{"compound": "HfOs", "space_group": "Pm-3m", "method": "PBE", "average volume per atom [Å³ per atom]": 17.4, "experimental value": "volume = 16.99 Å³/atom (diffraction)"}
{"compound": "KCoAlF6", "space_group": "Imma, No. 74", "method": "PBE+U", "E_f [eV atom⁻¹]": -3.23}
{"compound": "BaAl2HfO6", "space_group": "P4/mmm, No. 123", "method": "HSE06@PBE", "theoretical minimum vertical band gap [eV]": 4.381}
{"compound": "MnVO4", "space_group": "Pmn21, No. 31", "system": "+6.75% shear strain between [100] and [001]", "method": "HSE06", "total magnetic moment per atom [μ_B/atom]": 0.67}
{"compound": "ordered Ge0.625Si0.375", "space_group": "P3m1, No. 156", "system": "+0.5% biaxial strain in the (0001) plane", "method": "LDA", "remark": "without LO-TO splitting", "highest Γ-point phonon frequency [cm^-1]": 407}
{"compound": "Cd4S2TeSe", "space_group": "P1", "method": "r2SCAN", "E_f [eV atom⁻¹]": -0.70}
{"compound": "orthorhombic Ba2LaCu3O7", "system": "+3% biaxial strain in the (001) plane", "method": "PBE", "maximum first-shell Cu–neighbour separation r_max [Å]": 2.137, "εzz (z normal to the (001) plane) [%]": -2.369}
{"compound": "Cu2Se", "space_group": "Pn-3m", "method": "LDA", "electron effective mass m* [m₀]": 0.24}
{"compound": "cubic WC", "method": "revPBE", "N(EF) [states/eV per atom]": 0.548}
{"compound": "ordered Si0.5Sn0.25Ge0.25", "space_group": "P31m, No. 157", "system": "-2% biaxial strain in the (0001) plane", "method": "r2SCAN", "strain energy per atom [meV atom⁻¹]": 11.37, "average in-plane normal stress (+ tensile, − compressive) [GPa]": -3.921}
{"compound": "Cd2HgS3", "space_group": "P3m1", "method": "WC", "theoretical band gap [eV]": 0.22}
{"compound": "w-BN", "system": "-1.6% uniaxial strain along [11-20]", "method": "PET-OMAD-S (machine-learned potential)", "strain energy per atom [meV atom⁻¹]": 4.025, "uniaxial stress (+ tensile, − compressive) [GPa]": -13.87}